[BEEF-vdW] AlB2-type B₂Ta: bulk modulus = 306 GPa; vs measured: bulk modulus = 336.3 GPa (AlB2-type hexagonal, powder, equation of state from high-pressure X-ray diffraction)